r2SCAN run on GeSi6C7 (R3m) (remark: doubtful: it includes the strain energy of another functional's geometry) finished: energy of formation = -0.25 eV/atom
PET-MAD-S 1.6 (machine-learned potential) run on Hf2ZrS6, sheet, in-plane ε_xx = ε_yy = +0.75% finished: energy relative to the unstrained cell = 1.198 meV/atom, mean in-plane stress, positive in tension = 0.647 N/m
PBE+D3(BJ) run on cristobalite-type BPO4 (I-4) finished: volume = 10.1 Å³/atom; vs measured: volume = 10.38 Å³/atom (diffraction)
PBE+D3(BJ) run on AlB2As3 (P-6m2), under 1 GPa finished: change in volume = -2.211 %
PBE run on Cd6SSe2Te3 (Cm), -0.75% (001) biaxial strain finished: lattice constant a = 16.55 Å, lattice constant b = 4.475 Å, lattice constant c = 10.80 Å, density = 5.373 g/cm³, mean distance to the nearest neighbour = 2.694 Å, shortest distance from S to its first shell of neighbours = 2.590 Å
revPBE run on WTiO4 (Cmmm), +1.5% biaxial strain in the (001) plane, other dimensions held finished: density of states within about 0.2 eV of the Fermi level = 0.665 states/eV per atom, energy relative to the unstrained cell = 7.979 meV/atom, mean in-plane stress, positive in tension = 7.101 GPa
HSE06 run on Cs4CrPtF12 (R-3m) finished: largest spin moment on one atom = 1.741 μB
HSE06 run on CrMoO6 (P4/n) (remark: doubtful) finished: theoretical band gap = 0.67 eV
PBE run on NbW6 (Fmmm) finished: longest distance from W to its first shell of neighbours = 3.248 Å
LDA run on WMoAgAl5 (P4/mmm), +2.4% (100) biaxial strain finished: density of states within about 0.2 eV of the Fermi level = 0.218 states/eV per atom, energy relative to the unstrained cell = 11.50 meV/atom, mean in-plane stress, positive in tension = 4.942 GPa
PW91 run on θ-Al2O3 (C2/m), +1.6% (001) biaxial strain finished: hole mass (harmonic mean over directions) = 4.129 m_e
LDA run on ordered CdS0.5Se0.5 (P4/nmm) (remark: doubtful: it includes the strain energy of another functional's geometry) finished: energy of formation = -0.51 eV/atom
PBEsol run on In5Al3N8 (C2/m), +1% biaxial strain in the (010) plane, other dimensions held finished: mean electron mass = 0.14 m_e
GFN1-xTB (tight binding) run on WSeS (P-6m2) finished: volume = 17.9 Å³/atom
PBEsol run on In5AlP4As2 (Cm) finished: mean electron mass = 0.04 m_e
PBE run on Y4As2Te3 (P-6m2) (remark: without LO-TO splitting) finished: top optical phonon = 211 cm-1
r2SCAN run on TiRuWN3 (Pm) finished: density of states within about 0.4 eV of the Fermi level = 0.391 states/eV per atom
MACE-MPA-0 (machine-learned potential) run on Bi2RuTiO6 (R-3) finished: shear modulus (Hill average) = 45.37 GPa, Young's modulus (Hill average) = 120.2 GPa, Poisson's ratio (Hill average) = 0.325, longitudinal speed of sound in a polycrystal = 4.490 km/s, transverse speed of sound in a polycrystal = 2.286 km/s, elastic Debye temperature = 327.1 K
PBEsol run on Cu2CoAl (P-3m1), +0.75% uniaxial deformation along [0001] finished: net moment = 0.00 μB/atom
SevenNet-0 (machine-learned potential) run on In5AlN3As3 (Cm), +0.75% uniaxial deformation along [010] finished: energy relative to the unstrained cell = 0.160 meV/atom, uniaxial stress, positive in tension = 0.329 GPa
PBE run on Hf4PdCd (C2/m), -2% uniaxial deformation along [010] finished: lattice constant a = 12.42 Å, lattice constant b = 3.178 Å, lattice constant c = 6.498 Å, density = 12.50 g/cm³, mean distance to the nearest neighbour = 2.980 Å, shortest distance from Cd to its first shell of neighbours = 3.029 Å
r2SCAN+rVV10 run on ordered Zr0.5Ti0.5CoP (P-4m2) finished: volume = 14.2 Å³/atom
WC run on PbCd2SSe2 (P-3m1), +3.6% (0001) biaxial strain (remark: without LO-TO splitting) finished: top optical phonon = 201 cm-1
HSE06@PBE run on LiBiO3 (R-3c), in the LiNbO3 lattice finished: theoretical smallest direct gap = 2.552 eV; vs measured: unstrained LiBiO3 (Pccn): optical gap = 1.7 eV (diffuse reflectance)
PBE run on ordered In0.25Ga0.25Al0.5N (Cm), under uniaxial strain of +4.5% in the [001] direction, other dimensions fixed finished: mean distance to the nearest neighbour = 1.965 Å, shortest distance from Ga to its first shell of neighbours = 1.940 Å, longest distance from Ga to its first shell of neighbours = 2.120 Å
PBE+D3(BJ) run on ordered In0.5Ga0.5S (P63mc) finished: elastic constant C13 = 11.06 GPa, elastic constant C33 = 38.60 GPa, elastic constant C44 = 9.69 GPa
LDA run on Ta2Nb2CN3 (P3m1) (remark: doubtful: it includes the strain energy of another functional's geometry) finished: energy of formation = -1.30 eV/atom
PBEsol run on PtPd2NiSi4 (Pm), +1% uniaxial deformation along [100] finished: theoretical band gap = 0.00 eV
r2SCAN+rVV10 run on B2 CoAl (Pm-3m), in the CoFe lattice finished: net moment = 0.05 μB/atom
LDA run on GaSBr (Pmmn) finished: bulk modulus = 31 GPa
Stillinger-Weber (force field) run on ordered Hg0.625Zn0.375S0.5Se0.5 (Cm) finished: lowest optical phonon at the zone centre (negative if imaginary) = 37.99 cm⁻¹
EAM (force field) run on PdPb2 (I4/mcm), at 1.5 GPa (remark: doubtful: it relaxed to a cell whose proportions differ from the given one's by over 8%) finished: volume = 24.5 Å³/atom; vs measured: PdPb2 (I4/mcm) at ambient pressure: volume = 22.95 Å³/atom (diffraction)